PET-OMat-S (machine-learned potential) predicts that Mn4Fe2Pb3Ge3 (space group Pmma) ((2,2) superlattice) has a Voigt–Reuss–Hill shear modulus of 54.85 GPa, a Young's modulus E in the Hill approximation of 139.4 GPa, a ν (Hill average) of 0.271, a vL (polycrystal) of 4.330 km s⁻¹, a polycrystalline shear wave velocity of 2.427 km s⁻¹ and a θD from elastic constants of 310.3 K.
GGA-PBEsol predicts that MnAl2Ga (space group P6_3/mmc) has a ΔHf of -0.15 eV atom⁻¹.
PET-OMAD-S (machine-learned potential) predicts that Ta5V5Cu2 (space group Pmma) (2 + 2 superlattice) has a ΔHf of 0.11 eV atom⁻¹.
r²SCAN gives ScRh2NiC (space group P4/mmm) a mass per unit volume of 8.305 g/cc, a mean NN distance of 2.152 angstrom, a unit-cell edge length a of 4.072 angstrom, a unit cell dimension c of 3.876 angstrom and an average distance d_avg from C to the 6 nearest atoms of 2.003 angstrom.
WC gives Fe4Co2MnNi (space group Pmmm) ((1,1) superlattice) (remark: doubtful) a net spin moment of 1.07 μB/atom.
N12 predicts that Hf4Co2NiPt (space group Pm) (1 + 1 superlattice) has a DOS within ~0.4 eV of EF of 0.730 states/eV per atom.
Experimentally, BaCl2Ba(OH)2 (phase not stated) has a formation enthalpy of -1824.4 kJ/mol, or -2.3636 eV/atom (298 K). GGA-PBEsol gives BaHOCl (space group P6_3mc) a ΔHf of -2.19 eV atom⁻¹.
r²SCAN gives ordered MgSn0.5Ge0.5O3 (space group Amm2) ((2,2) superlattice) a median of the energy distribution of optical transitions of 10.62 eV.
HSE predicts that CsRbAgCuTe2 (space group P-6m2) ((2,2) superlattice) has a ΔHf of -0.75 eV atom⁻¹.
Experimentally, ZrSiO4 (I41/a) has a volume of 10.09 Å³/atom (diffraction). DFT-LDA predicts that reidite (ZrSiO4) has a mean atomic volume of 9.6 Å³ per atom.
As measured, BAs (F-43m) has a refractive index of 3.29 (at 657 nm, Fabry-Perot interference). DD-PBE0 predicts that cubic BAs (space group F-43m) has a strong optical absorption onset E_onset at 10 μm⁻¹ of 3.975 eV, a reflectance at 589 nm of 26.41 %, a refractive index n (λ = 589 nm) of 3.115, a k at 589 nm of 0.000, a refractive index n (λ = 193 nm) of 4.954 and a k at 193 nm of 4.233.
GGA-PBEsol predicts that Bi2VSbO8 (space group P2/c) ((2,2) superlattice) has a mean atomic volume of 13.1 Å³ per atom.
r²SCAN predicts that Ga4P2SbAs (space group Cm) (1 + 1 superlattice) has a mean atomic volume of 22.9 Å³ per atom.
GGA-PBEsol predicts that GdCu2 (space group Imma) has a mean atomic volume of 17.4 Å³ per atom.
MACE-MPA-0 (machine-learned potential) predicts that Ce2CuAgO2S2 (space group P-4m2) ((1,1) superlattice) has a mean atomic volume of 17.2 Å³ per atom.
HSE gives LaSc3As2P2 (space group Cmmm) ((1,1) superlattice) a calculated Eg of 0.00 eV.
DFT-LDA gives an isolated sheet of WSTe (remark: doubtful) an electron affinity χ of 3.27 eV.
r2SCAN+rVV10 predicts that V2CoIrNi2Si6 (space group Pc) ((2,2) superlattice) (remark: doubtful) has a me* of 3.59 m₀.
GGA-PBEsol predicts that ordered Mg0.5Cd0.5Te (space group Pmmm) ((3,3) superlattice) has a mean atomic volume of 26.3 Å³ per atom.
GGA-PBEsol gives Zr3AlC (space group Pm-3m) a calculated Eg of 0.00 eV.
HSE03 predicts that MgNbFe2 (space group Fm-3m) (remark: doubtful) has a mean atomic volume of 16.1 Å³ per atom.
Measurements on GaN (P63mc) find a volume of 11.52 Å³/atom (diffraction). DFT-LDA gives β-GaN a mean atomic volume of 11.1 Å³ per atom.
HSE gives CaCoRuSiGe (space group P4mm) ((1,1) superlattice) a calculated Eg of 0.00 eV.
OFR2 gives Cr3Au (space group Pm-3n) a DOS within ~0.4 eV of EF of 1.174 states/eV per atom.